revTPSS run on cubic Pt [Fm3̄m, #225] finished: cell volume per atom = 15.0 Å^3/atom [expt.: volume = 15.08 Å³/atom (diffraction)]
GFN1-xTB (tight binding) run on monoclinic Ga₂InP₃ [Cm, #8], +2.25% uniaxial strain along [100] finished: cell volume per atom = 23.7 Å^3/atom
GGA-PBEsol run on ilmenite-type LiTaO3 [R-3] finished: cell volume per atom = 11.1 Å^3/atom [expt.: LiTaO3 (R3c): volume = 10.57 Å³/atom (293 K, diffraction)]
GGA-PBE run on orthorhombic In₃As₂Sb [Imm2, #44] finished: cell volume per atom = 31.8 Å^3/atom